Computed values

crystal, space group, case, measured, functional, remark, mean atomic volume [Å3/atom]
SnGeMo2O8, Imm2, -, -, GGA-PBEsol, not the ground state, 11.1
Lu6TeO12, R-3, -, -, HSEsol, -, 12.6
Lu4CS2, Cmmm, -, -, SevenNet-l3i5 (machine-learned potential), -, 21.4
ZnSnF6, P312, -, ZnSnF6 (R-3): volume = 13.55 Å³/atom (diffraction), PET-MAD-S 1.6 (machine-learned potential), -, 12.7
Li4Hf2ZnIn5, I4/mmm, -, -, r2SCAN+SOC, -, 18.6
YPt2Cu3, Imm2, -, -, r2SCAN+SOC, -, 15.8
zinc-blende AlN, -, [111] axis strained uniaxially by +1.5%, unstrained AlN (P63mc): volume = 10.43 Å³/atom (diffraction), r²SCAN, -, 10.5
In2NSb, R3m, -, -, r²SCAN, -, 24.1
TlCuAgInCl6, R3, -, -, r²SCAN, -, 28.3
TaGeSe2, P-6m2, -, -, PET-MAD-S 1.6 (machine-learned potential), -, 22.2
Sn3Ge2Si, Imm2, -, -, GFN1-xTB (tight binding), -, 27.8
Mg6Tl2N, Fm-3m, -, -, PET-OMat-S (machine-learned potential), -, 19.8
Au2P2Se3S, P1, -, -, HSE06+D3(BJ), -, 21.7
In4AlPAs4, Imm2, [100] axis strained uniaxially by +2%, -, PET-OMAD-S (machine-learned potential), -, 26.7
VMnAs, P4/nmm, -, volume = 14.97 Å³/atom (diffraction), r²SCAN, -, 14.9
V2PdCu, P4/mmm, -, -, r2SCAN+SOC, -, 13.2